Calculated properties

| Compound | Space group | Method | Shear modulus [GPa] | E [GPa] | measured |
|---|---|---|---|---|---|
| SrLaCuMnO6 | R3, No. 146 | r²SCAN+U | 68 | 181 | - |
| Fe2W3O12 | Pc, No. 7 | r²SCAN+U | 37 | 76 | - |
| MnCo2Ga3 | P4/mmm, No. 123 | r²SCAN | 64 | 164 | - |
| InO | I4/mmm, No. 139 | r²SCAN | 27.4 | 75.1 | - |
| Sr2IrO5 | Pnma | r²SCAN | 56 | 142 | - |
| cotunnite HfO2 | Pnma, No. 62 | r²SCAN | 104 | 275 | HfO2 (P21/c): shear modulus = 109.2 GPa (powder, sonic resonance at room temperature); HfO2 (monoclinic, P21/c): Young's modulus = 240 GPa (298 K) |
| Th5Ir2H8O6 | I4/mmm, No. 139 | r²SCAN+rVV10 | 59 | 159 | - |
| AlGeSe | P2/m, No. 10 | r²SCAN+rVV10 | 21 | 52 | - |
| BaY2Bi2O | P4/mmm, No. 123 | r²SCAN+rVV10 | 31 | 77 | - |
| CoGe2 | Cmce, No. 64 | r²SCAN | 78 | 199 | - |
| Ta2VNi6Ga3 | Immm, No. 71 | r²SCAN | 50 | 140 | - |
| TiVO4 | P2/m, No. 10 | r²SCAN+U | 58 | 158 | - |
| Mn3Ga3C | Pbcm, No. 57 | PBEsol | 85 | 215 | - |
| Ce2Fe6Be11 | R-3m, No. 166 | r²SCAN | 72 | 176 | - |
| CaAl2SiC3 | Pnma, No. 62 | r²SCAN | 116 | 275 | - |
| As2Se3 | C2/m, No. 12 | r²SCAN+D4 | 17 | 40 | As2Se3 (amorphous): shear modulus = 7 GPa (solid-like (unrelaxed) modulus of the glass); As2Se3 (amorphous, glass): Young's modulus = 18.3 GPa |